| Formula | Symmetry | System | experimental value | Theory | Remark | Result |
|---|---|---|---|---|---|---|
| dehydroxylated pyrophyllite (Al2Si4O11) | P-1, triclinic | - | a = 5.191 Å (powder X-ray diffraction, on the paper's own axes) | r2SCAN+D3(BJ) | - | lattice parameter a 5.180 Å; lattice parameter b 5.186 Å; c 9.389 Å; crystal density 2.614 g/cm³; average nearest-neighbor distance 1.628 Å |
| ordered NbAs0.25P0.75 | C2, monoclinic | +1.5% (001) biaxial strain, out-of-plane dimension fixed | - | DFT-HSE06 | - | DOS near EF (about ±0.2 eV) 0.086 states/eV per atom; energy difference ΔE with respect to the unstrained lattice 10.78 meV atom⁻¹; mean in-plane stress (negative in compression) 6.892 GPa |
| ScVB4 | Immm, orthorhombic | - | - | SevenNet-l3i5 (machine-learned potential) | - | volume per atom 8.8 Å3/atom |
| NaH3N3C3O3Cl | R3m, rhombohedral | (0001) in-plane biaxial strain of -0.75% | - | PET-OMat-S (machine-learned potential) | - | volume per atom 14.4 Å3/atom |
| A15 Nb3Pt | Pm-3n | - | - | PET-OMAD-S (machine-learned potential) | - | ΔHf -0.43 eV atom⁻¹ |
| YCo2Ni2Sn | Cmmm, orthorhombic | - | - | r2SCAN+rVV10 | - | volume per atom 15.4 Å3/atom |
| Zn7Al | Fm-3m, cubic | - | - | DFT (LDA) | - | ΔHf 0.03 eV atom⁻¹ |
| Ge4S7O | P1 | - | - | DFT-HSE06 | - | theoretical VBM–CBM gap 2.97 eV |
| CsZnI3 | Cmc2_1, orthorhombic | pressurized to 1.5 GPa | - | DFT-r2SCAN | without LO-TO splitting | ω_max(Γ) 202 cm⁻¹ |
| InTi3Ag2 | P4/mmm | - | - | DFT-r2SCAN | doubtful | net magnetization 0.56 μB/atom |
| RbTaOI2Br2 | C2 | - | - | DFT (LDA) | - | ΔHf -1.75 eV atom⁻¹ |
| ordered Zr0.5Ti1.5N | Amm2, orthorhombic | - | - | optB86b-vdW | - | volume per atom 13.2 Å3/atom |
| C38-type MnAlGe | - | - | saturation moment per atom 0.567 μB (Cu2Sb type) | r2SCAN+rVV10 | - | net magnetization 0.78 μB/atom |
| Ca2SnTe3 | Immm, orthorhombic | +2% [010] uniaxial strain | - | DFT-HSE06 | - | theoretical min. direct gap 1.653 eV |
| Rb2SO2F4 | I4/mmm | - | - | DFT-HSE06 | - | me* 0.64 m_e |
| InGaB2P4 | Amm2 | - | - | DFT-HSE06 | - | ΔHf -0.10 eV atom⁻¹ |
| TlCdSbCl6 | P312, trigonal | - | - | MACE-MPA-0 (machine-learned potential) | - | K0 15 GPa |
| Sr2ThCu2S5 | C2/m, monoclinic | - | - | MACE-MPA-0 (machine-learned potential) | - | ΔHf -1.54 eV atom⁻¹ |
| Be4CdZn3Te8 | P3m1, trigonal | - | - | HLE16 | - | hole conductivity effective mass (directional harmonic mean) 0.586 m_e |
| Mn3PdPt2Ni6 | C2/m, monoclinic | - | - | WC | doubtful: it includes the strain energy of another functional's geometry | ΔHf -0.17 eV atom⁻¹ |
| CaSc2SnO6 | R3 | - | - | SevenNet-0 (machine-learned potential) | - | volume per atom 12.8 Å3/atom |
| La2Lu2S4TeSe | C2, monoclinic | - | - | DFT-r2SCAN | - | ΔHf -2.23 eV atom⁻¹ |
| TaV3Si2C2 | P3m1 | on the lattice of TaV3Ga2C2 | - | DFT-HSE06 | - | DOS near EF (about ±0.2 eV) 0.488 states/eV per atom |
| Sr2AlTaO6 | C2/m, monoclinic | - | - | DD-r2SCANH+SOC | - | theoretical min. direct gap 6.253 eV |
| Cu3Ni3Sn2 | Fmmm, orthorhombic | - | - | DFT-HSE06 | - | theoretical VBM–CBM gap 0.00 eV |
| TiCuAl3 | P3m1 | - | - | optB86b-vdW | - | DOS near EF (about ±0.2 eV) 0.603 states/eV per atom |
| Sr3N2 | R-3c | - | - | PET-OMAD-S (machine-learned potential) | - | volume per atom 21.9 Å3/atom |
| MgZr3 | Pmm2 | - | - | DFT-r2SCAN | - | average Fermi velocity 1.982 10⁵ m/s; Drude plasma energy ħω_p averaged over directions 2.432 eV; ⟨ρλ⟩ (orientational average) 21.50 10⁻¹⁶ Ω m² |
| wolframite-type MgMoO4 | P2/c | - | MgMoO4 (C2/m): band gap 4.97 eV (single crystal, optical absorption edge) | MS1 | - | theoretical VBM–CBM gap 2.85 eV |
| HfZrSnC | P63mc | - | - | rVV10 | - | ΔHf -0.75 eV atom⁻¹ |
| ErFe2Si2 | I4/mmm | +2% biaxial strain in the (001) plane, other dimensions held | - | rev-vdW-DF2+U | doubtful | DOS near EF (about ±0.2 eV) 0.964 states/eV per atom |
| LiGaTe2 | P3m1, trigonal | - | - | SOGGA11 | doubtful | DOS near EF (about ±0.2 eV) 0.282 states/eV per atom |